| crystal | symmetry | case | functional | remark | result | measured |
|---|---|---|---|---|---|---|
| wurtzite indium monoantimonide | - | wurtzite-type initial configuration | r2SCAN+rVV10 | - | total energy per atom referenced to the zinc-blende (B3) structure 11.88 meV/atom | - |
| 2H-silver gallate | - | - | optB88-vdW | doubtful | hole effective mass (harmonic mean over directions) 1.343 m_0 | - |
| alpha-MoB2 | P6/mmm | at 12 GPa | PET-MAD-S 1.6 (machine-learned potential) | - | volume 8.3 A^3/atom | MoB2 (P6/mmm) at ambient pressure: volume 8.36 Å³/atom (diffraction) |
| wurtzite aluminium nitride | - | +3% isotropic strain within the (0001) plane | DFT (PBEsol) | - | effective mass of electrons 0.28 m_0 | - |
| YLiS$_2$ | R-3m | - | WC | - | effective mass of electrons 0.43 m_0 | - |
| K4BrCl3 | Pm-3m | - | DFT (PBEsol) | - | compression modulus 18 GPa | - |
| rocksalt sodium bromide | Fm-3m | - | WC | - | effective mass of electrons 0.31 m_0 | - |
| V$_2$TaCN$_2$ | P3m1 | - | DFT (PBEsol) | - | minimum optical phonon frequency ω$_{min}$ at the Γ point (imaginary modes negative) 161.9 cm⁻¹; phonon-limited in-plane resistivity ρ$_{ab}$ at 300 K 15.92 uOhm cm; phonon resistivity ρ$_{ph}$ parallel to c at T = 300 K 128.4 uOhm cm; electron-phonon coupling constant λ 0.277; electronic mean free path at T = 300 K 6.098 nm | - |